DFT results

monoclinic InAl2Te3 (C2/m) / rVV10 (remark: without LO-TO splitting) / highest phonon wavenumber at q = 0 (without LO–TO splitting): 398 cm^-1
tetragonal ZrSnS4 (I-4) / evGW0@PBEsol / computed band gap: 2.97 eV
rhombohedral LaCu3 (R-3m), on the lattice of SrCu3 / DFT-HSE06 / density of states N(E) averaged over approximately E_F ± 0.2 eV: 0.562 states/eV per atom / average Fermi velocity: 5.086 10⁵ m/s
Mg2LaZnHg (Cmcm) / DFT-PBEsol / heat of formation: -0.32 eV/atom
rhombohedral ScNaSSe (R3m) / r2SCAN-L / heat of formation: -1.76 eV/atom
tetragonal BaZnSi2N4 (I-4) / GLLB-SC / directionally averaged hole effective mass (harmonic mean): 1.524 mₑ
monoclinic Mg2Zn2TeS3 (Cm) / DFT-HSE06 / conduction-band effective mass: 0.22 mₑ
V2TaIr (P42/mmc) / DFT-PBEsol (remark: without LO-TO splitting) / highest phonon wavenumber at q = 0 (without LO–TO splitting): 304 cm^-1
Ni3In (P63/mmc), +3% biaxial strain in the (11-20) plane / PET-OMat-S (machine-learned potential) / energy relative to the unstrained structure: 17.04 meV per atom / mean in-plane normal stress in the tension-positive convention: 6.837 GPa
monoclinic Mg3Zn2S2SeTe2 (Cm) / DFT-r2SCAN / highest phonon frequency at q = 0 for the cell used in the calculation: 354.5 cm^-1 / energy relative to the composition-weighted average of Zn5S2SeTe2 and Mg5S2SeTe2 in their Cm forms: 42.35 meV per atom
BeZn2SeTe2 (P3m1) / DFT-PBEsol / bulk modulus B: 58 GPa
tetragonal CaMgS2 (P4/mmm) / DFT (LDA) / elastic-constant Debye temperature T_D: 516.3 K
cubic Ni2CuAl (Fm-3m) / WC / heat of formation: -0.37 eV/atom [expt.: Ni2CuAl (alloy, Pm-3m): formation enthalpy = -155.6 kJ/mol (high-temperature direct reaction calorimetry)]
rock-salt zinc monoxide (Fm-3m), +0.5% uniaxial strain along [001] / DFT-PBEsol / frequency of the lowest Γ-point optical mode (negative values denote imaginary frequencies): 217.5 cm^-1
monoclinic Ta5Cr (C2/m), +2% uniaxial strain along [001] / DFT-r2SCAN / average volume per atom: 17.1 Å³ per atom
tetragonal CaC4Se4 (I4_1/amd) / SevenNet-0+D3(BJ) (machine-learned potential) / average volume per atom: 26.1 Å³ per atom